First-principles data

crystal, symmetry, system, functional, volume [Å³/atom], measured
Cs2PbF2I4, I4/mmm, -, HSE, 43, -
Ni₁₂InSi₃, P4/mmm, -, r²SCAN, 11, -
PbGe₃, P4̄m2, -, r²SCAN, 27, -
Al₂Se₃S₂, Cm, -, PET-OMAD-S (machine-learned potential), 22, -
Cu₇Ag, P6̄m2, +0.75% biaxial strain parallel to (101̄0), GFN1-xTB (tight binding), 15, -
ScFeSi, Pnma, -, r²SCAN, 14, -
PuSb, Fm-3m, -, DFT-LDA, 28, volume = 30.15 Å³/atom (diffraction)
HfVSn₂S₈, P3m1, +0.5% biaxial strain parallel to (0001), rev-vdW-DF2, 21, -
Nb3Co8Zn, P3m1, -, PET-OMat-S (machine-learned potential), 12, -
CsMgIrCl₆, P312, -, r²SCAN, 30, -
Zr₂InSe₄, P2/m, -, r²SCAN, 29, -
Ba2MgS2Br2, I4/mmm, +1.2% biaxial strain in the (001) plane, r²SCAN+D4, 30, -
YScInN3, Imm2, -0.75% uniaxial strain along [001], PET-OMat-S (machine-learned potential), 13, -
Cr₂Ir, Fd3̄m, +0.5% biaxial strain parallel to (001), PET-OMAD-S (machine-learned potential), 12, -
Sn₂CdS₃, Cmmm, Amm2 ordered phase, r²SCAN+D3(BJ), 23, -
Ni₂Se, Cmcm, uniaxial strain ε = +1% along [001], rVV10, 16, -